{"formula": "CePdSn", "sg": "F4̄3m", "xc": "MACE-MPA-0 (machine-learned potential)", "volume [Å³ per atom]": 26, "expt.": "CePdSn (Pnma): volume 23.61 Å³/atom (diffraction)"}
{"formula": "4H-Ag", "sg": "P6₃/mmc", "case": "P63/mmc before relaxation", "xc": "PBE", "volume [Å³ per atom]": 18, "expt.": "volume 18.04 Å³/atom (diffraction)"}
{"formula": "Mo₃ReS₈", "sg": "Imm2", "case": "(001) in-plane biaxial strain of +2%", "xc": "GFN1-xTB (tight binding)", "remark": "doubtful: it relaxed to a cell whose proportions differ from the given one's by over 8%", "volume [Å³ per atom]": 18}
{"formula": "BiILuNa", "sg": "P4/mmm", "xc": "MACE-MPA-0 (machine-learned potential)", "volume [Å³ per atom]": 32}
{"formula": "Ge₂O₈SiSn", "sg": "Immm", "case": "(010) in-plane biaxial strain of -0.8%", "xc": "PBEsol", "volume [Å³ per atom]": 10}
{"formula": "CNTi₄V₂", "sg": "P3̄m1", "xc": "PBE", "volume [Å³ per atom]": 13}
{"formula": "Ta3NbC4", "sg": "C2/m", "case": "+1% biaxial strain in the (001) plane", "xc": "r2SCAN", "volume [Å³ per atom]": 11}
{"formula": "SnSi", "sg": "Pmma", "case": "Pmm2 order with 50% unlike pairs", "xc": "PBE", "volume [Å³ per atom]": 28}